GePdTi [P-62m], uniaxial [11-20] strain of +1% by r2SCAN meta-GGA -> c-axis length 3.695 Å, mass density 8.057 g cm⁻³, average nearest-neighbor distance ⟨d<sub>NN</sub>⟩ 2.563 Å, shortest Ge–neighbor distance in the first coordination shell 2.479 Å, maximum first-shell bond length around germanium 2.737 Å, average transverse strain -0.352 % [expt.: unstrained GePdTi (P-62m): a = 6.603, c = 3.7 Å (X-ray diffraction)]
CuKTe [P6<sub>3</sub>/mmc] by DFT (PBEsol) (remark: doubtful) -> c-axis length 10.01 Å [expt.: c = 9.95 Å]
ordered Ge<sub>0.5</sub>Si<sub>0.5</sub>C [P-6m2], uniaxial [11-20] strain of -0.5% by r2SCAN+D3(BJ) -> c-axis length 6.990 Å, mass density 3.468 g cm⁻³, average nearest-neighbor distance ⟨d<sub>NN</sub>⟩ 1.813 Å, shortest Si–neighbor distance in the first coordination shell 1.812 Å, maximum first-shell bond length around silicon 1.816 Å, average transverse strain 0.104 %
Ag<sub>8</sub>F<sub>6</sub>S [R-3], biaxially strained by +1% in the (10-10) plane by r2SCAN meta-GGA -> c-axis length 9.985 Å, mass density 6.997 g cm⁻³, average nearest-neighbor distance ⟨d<sub>NN</sub>⟩ 2.209 Å, shortest Ag–neighbor distance in the first coordination shell 2.175 Å, maximum first-shell bond length around silver 2.296 Å, strain component in the direction normal to (10-10) -1.675 %